| Compound | Space group | Case | Method | Bulk modulus [GPa] | observed |
|---|---|---|---|---|---|
| Cs2GeBrI5 | I4mm | - | PET-OMAD-S (machine-learned potential) | 11 | - |
| W | Im-3m | - | CHGNet 0.3.0 (machine-learned potential) | 264 | bulk modulus = 323.2 GPa (300 K) |
| Mg3Sb2 (trimagnesium diantimonide) | P-3m1 | - | SevenNet-0 (machine-learned potential) | 41 | bulk modulus = 38 GPa (trigonal CaAl2Si2-type, 300 K, equation of state fit to powder XRD) |
| FeCo | Pm-3m | on the lattice of TiCo | r2SCAN | 88 | unstrained FeCo (Pm-3m): bulk modulus = 188 GPa (300 K) |
| TiN (titanium(III) nitride) | - | - | PBE | 278 | bulk modulus = 318 GPa (rock-salt) |
| Hf3ZrTi2N6 | Pm | - | PET-OMAD-S (machine-learned potential) | 245 | - |
| rock-salt InN | Fm-3m | - | PET-MAD-S 1.6 (machine-learned potential) | 187 | bulk modulus = 163 GPa (rock-salt, high-pressure phase, zero-pressure value, energy-dispersive XRD) |
| W3Mo5 | C2/m | - | EAM (force field) | 291 | - |
| Al (aluminium) | - | - | PBEsol | 83 | bulk modulus = 77 GPa (fcc) |
| Ba2ZrRuO6 | Fm-3m | - | PBEsol | 177 | - |
| MnFe6Co | P4/mmm | - | MEAM (force field) | 179 | - |
| ZrTaSi2 | Pmmm | - | PET-OMAD-S (machine-learned potential) | 154 | - |